| Crystal | Space group | Case | Functional | Remark | top zone-centre optical mode [cm-1] | measured |
|---|---|---|---|---|---|---|
| Re3MoO12 | Im-3m | - | MACE-MPA-0 (machine-learned potential) | without LO-TO splitting | 849 | - |
| NaLiC2 | Imm2 | +1% biaxial strain in the (010) plane | PBE | without LO-TO splitting | 1874 | - |
| TiWNi2Si4 | P2/m | - | PET-OMat-S (machine-learned potential) | without LO-TO splitting | 423 | - |
| SnCd3Se2Te2 | Pm | - | rVV10 | without LO-TO splitting | 139 | - |
| Sr2TiRuO6 | I4/m | - | SevenNet-0 (machine-learned potential) | without LO-TO splitting | 727 | - |
| MgWO4 | I41/amd | - | PBE | without LO-TO splitting | 961 | MgWO4 (wolframite, P2/c): highest zone-centre phonon 916.8 cm⁻¹ (highest Raman-active mode (Ag); infrared modes not listed, Raman spectroscopy) |
| RbMg4LaAs4 | P2/m | - | MACE-MPA-0 (machine-learned potential) | without LO-TO splitting | 261 | - |
| YAg2 | P6/mmm | - | r²SCAN | without LO-TO splitting | 165 | - |
| ordered Ge0.75Si0.25 | P63mc | - | r²SCAN | without LO-TO splitting | 403 | - |
| CuSnO2 | - | 2D slab, biaxial in-plane strain ε = +0.75% | PET-OMAD-S (machine-learned potential) | without LO-TO splitting | 538 | - |
| MoSSe | P-6m2 | (0001) biaxial strain, ε = -0.75% | GFN1-xTB (tight binding) | doubtful: it relaxed to a cell whose proportions differ from the given one's by over 8%; without LO-TO splitting | 394 | MoSSe (Janus 2H-type monolayer, P3m1): highest zone-centre phonon 441 cm⁻¹ (monolayer, 298 K, Raman) |
| BaCaTi2O6 | P4mm | - | MACE-MPA-0 (machine-learned potential) | without LO-TO splitting | 842 | - |
| CuInS2 | Pmn21 | - | PET-MAD-S 1.6 (machine-learned potential) | without LO-TO splitting | 355 | CuInS2 (I-42d): highest zone-centre phonon 328 cm⁻¹ (infrared spectroscopy) |
| GaAl2Sb3 | P3m1 | at a pressure of 1 GPa | PBEsol | without LO-TO splitting | 329 | - |
| ZrWB4 | P-6m2 | - | PET-OMat-S (machine-learned potential) | without LO-TO splitting | 879 | - |
| Te-I | - | - | PBE | without LO-TO splitting | 130 | highest zone-centre phonon 141.1 cm⁻¹ (hexagonal (trigonal) tellurium, Raman) |
| ZrSiC2 | P63mc | - | PET-OMAD-S (machine-learned potential) | without LO-TO splitting | 809 | - |
| BaPb2P2 | P-3m1 | - | r²SCAN | without LO-TO splitting | 277 | - |
| InSbSe2Te | R3m | +1% biaxial strain in the (0001) plane | PBE+D3(BJ) | without LO-TO splitting | 181 | - |
| HfPtS2Se2 | Imm2 | - | PBE | without LO-TO splitting | 334 | - |
| La2ScFeO6 | R-3 | - | PET-OMat-S (machine-learned potential) | without LO-TO splitting | 633 | - |
| trigonal Se | P3221 | (0001) biaxial strain, ε = -3.6% | MACE-MPA-0+D3(BJ) (machine-learned potential) | doubtful: it relaxed to a cell whose proportions differ from the given one's by over 8%; without LO-TO splitting | 192 | unstrained Se (trigonal, P3121): highest zone-centre phonon 237 cm⁻¹ (A1 mode, Raman scattering) |
| ordered Ba0.5Sr0.5ZrO3 | Fm-3m | - | MACE-MPA-0 (machine-learned potential) | without LO-TO splitting | 780 | - |
| rock salt NbC | Fm-3m | (001) biaxial strain, ε = +1.6% | PBE | without LO-TO splitting | 533 | unstrained NbC (Fm-3m): zone-centre TO phonon 17 THz (zone-centre optical mode, TO and LO not distinguished) |
| rock salt SrS | - | - | PBE | without LO-TO splitting | 173 | zone-centre TO phonon 185 cm⁻¹ |
| YLuAl2O6 | I-42m | - | MACE-MPA-0 (machine-learned potential) | without LO-TO splitting | 788 | - |
| MoSnS4 | P-6m2 | - | rVV10 | without LO-TO splitting | 398 | - |
| LiBiCl6 | R-3 | +2% uniaxial strain along [0001] | PBEsol | without LO-TO splitting | 266 | - |
| WGe2 | I4/mmm | with the lattice vectors of WSi2 | PET-MAD-S 1.6 (machine-learned potential) | without LO-TO splitting | 323 | - |
| ordered Sn0.2Si0.8C | P3m1 | - | PBEsol | without LO-TO splitting | 915 | - |
| CdCl2 | - | 2D slab | revTPSS | without LO-TO splitting | 232 | - |
| NiTiSb | F-43m | with the lattice vectors of NiMnSb | PET-OMat-S (machine-learned potential) | without LO-TO splitting | 231 | - |